Calculated properties

GFN1-xTB (tight binding) gives SC16 gallium(III) arsenide an empirical-model Hv of 5.037 GPa, a speed of sound (longitudinal, polycrystalline) of 4.255 km/s, a transverse elastic wave velocity in the polycrystal of 2.477 km/s and a Debye temperature (elastic) of 291.6 K. Measurements on GaAs (F-43m) find a Knoop hardness of 7.5 GPa, a longitudinal speed of sound of 5.2 km/s (293 K) and a transverse speed of sound of 3.35 km/s (300 K). Measurements on GaAs (zincblende, F-43m) find a Debye temperature of 355 K.
PBEsol predicts that InAs (indium(III) arsenide) in Pa-3 has an empirical-model Hv of 4.019 GPa, a speed of sound (longitudinal, polycrystalline) of 3.838 km/s, a transverse elastic wave velocity in the polycrystal of 2.080 km/s and a Debye temperature (elastic) of 234.4 K. In the lab, InAs (F-43m) shows a longitudinal speed of sound of 4.28 km/s and a transverse speed of sound of 2.35 km/s. In the lab, InAs (sphalerite, F-43m) shows a microindentation hardness of 330 kgf/mm², or 3.24 GPa. In the lab, InAs (zinc blende, F-43m) shows a Debye temperature of 247 K.